Simulation summary

With DFT-PBEsol, we obtain for elpasolite Cs₂NaLaCl₆ a V/N of 32.5 Å³ per atom.
Calculations on SnGeSi₆ [Pm] with PET-MAD-S 1.6 (machine-learned potential) yield a V/N of 22.1 Å³ per atom.
Calculations on FeNbS₄ [P6̄m2] with DFT (LDA) yield a V/N of 16.5 Å³ per atom.
With DFT-PBEsol, we obtain for Cd₇SSe₆ [Imm2] a V/N of 27.7 Å³ per atom.
With PBE+D3(BJ), we obtain for rocksalt LaN (ε_biax = +2% in the (001) plane) a V/N of 19.0 Å³ per atom. Experimentally, unstrained LaN (Fm-3m) has a volume of 18.50 Å³/atom (diffraction).
With CHGNet 0.3.0+D3(BJ) (machine-learned potential), we obtain for SnO₂ [P6₃/mmc] a V/N of 29.5 Å³ per atom. Measurements on SnO2 (P42/mnm) find a volume of 11.91 Å³/atom (diffraction).
With DFT-PBEsol, we obtain for MoSiC₂ [P3m1] a V/N of 11.4 Å³ per atom.
Calculations on MgHgI₄ [P4̄m2] (ε_biax = -0.75% in the (001) plane) with optB88-vdW yield a V/N of 40.3 Å³ per atom.
Calculations on NbMoN₂ [Pmm2] (ε_biax = -2.4% in the (001) plane) with optB88-vdW yield a V/N of 10.3 Å³ per atom.
With DFT-PBE, we obtain for Y₃GaN₄ [P3m1] a V/N of 16.6 Å³ per atom.
With DFT-PBE, we obtain for PdNiGeSi [Pm] a V/N of 14.4 Å³ per atom.
With DFT-PBEsol, we obtain for La₂FeScO₆ [P4/mmm] (pressure: 5 GPa) a V/N of 11.7 Å³ per atom.
With DFT-PBEsol, we obtain for SnSi₄Ge₅ [I4̄m2] (-1% strain applied along the [110] axis) a V/N of 22.4 Å³ per atom.
Calculations on K2W3O9 [P-3m1] with DFT-PBEsol yield a V/N of 12.6 Å³ per atom.
With SevenNet-l3i5 (machine-learned potential), we obtain for PbRu₂SnO₆ [P4/mmm] (pressure: 4 GPa) a V/N of 12.4 Å³ per atom.
Calculations on HfZrSiGe [Pm] with PET-OMAD-S (machine-learned potential) yield a V/N of 17.6 Å³ per atom.
With DFT-PBEsol, we obtain for zincblende GaN (ε_biax = +1% in the (110) plane) a V/N of 11.5 Å³ per atom. Measurements on unstrained GaN (P63mc) find a volume of 11.52 Å³/atom (diffraction).
With vdW-DF-C09, we obtain for RbAlPBr [Cc] a V/N of 29.8 Å³ per atom.
With DFT (LDA), we obtain for SrPd₂As₂ [I4/mmm] (pressure: 8 GPa) a V/N of 17.7 Å³ per atom.
Calculations on Sn2SSe [P3m1] with SevenNet-0 (machine-learned potential) yield a V/N of 28.8 Å³ per atom.
With PET-OMat-S+D3(BJ) (machine-learned potential), we obtain for WSSe [P3̄m1] a V/N of 18.8 Å³ per atom.
Calculations on Ti₂TaWCo₈ [R3m] (ε_biax = -1% in the (0001) plane) with EAM (force field) yield a V/N of 12.8 Å³ per atom.
With DFT-PBEsol, we obtain for CaZn₅ [P6/mmm] a V/N of 16.7 Å³ per atom.
With DFT-PBEsol, we obtain for Ti₂N₂O [Cmc2₁] (ε_biax = +1.5% in the (010) plane) a V/N of 16.3 Å³ per atom.